First-principles data

With r²SCAN+D4, we obtain for CsBrF<sub>2</sub> (Pnnm, No. 58) (at 4 GPa) an average volume per atom of 22 Å³ per atom.
With DFT-r2SCAN, we obtain for CaMg<sub>3</sub>C<sub>6</sub> (Pm, No. 6) an average volume per atom of 14 Å³ per atom.
With EAM (force field), we obtain for Cu2Au (Immm) an average volume per atom of 14 Å³ per atom.
With DFT (LDA), we obtain for PbGe<sub>2</sub>Te<sub>3</sub> (Cm, No. 8) an average volume per atom of 28 Å³ per atom.
Calculations on Ca<sub>4</sub>Bi<sub>6</sub>O<sub>13</sub> (Amm2, No. 38) (at 15 GPa) with DFT-HSE06 yield an average volume per atom of 14 Å³ per atom.
Calculations on RuCoAl (Cmcm) (+1.6% biaxial strain in the (001) plane) with HSE12 yield an average volume per atom of 14 Å³ per atom.
With AM05, we obtain for Ra2TlTaO6 (Fm-3m) an average volume per atom of 15 Å³ per atom.
With rMS-RPBEl, we obtain for Sc<sub>2</sub>N (P-3m1, No. 164) an average volume per atom of 17 Å³ per atom.
With DFT-PBEsol, we obtain for Zr3N4 (C2/m) (remark: doubtful: two programs disagree under PBEsol) an average volume per atom of 13 Å³ per atom. When Zr3N4 (I-43d) is measured, the volume is 10.94 Å³/atom (diffraction).
Calculations on Zn7Se3Te4 (R3m) with DFT-PBEsol yield an average volume per atom of 25 Å³ per atom.
With PET-OMat-S (machine-learned potential), we obtain for zinc-blende SnGe an average volume per atom of 30 Å³ per atom.
Calculations on Ra<sub>2</sub>LaSbO<sub>6</sub> (R-3, No. 148) with SOGGA yield an average volume per atom of 16 Å³ per atom.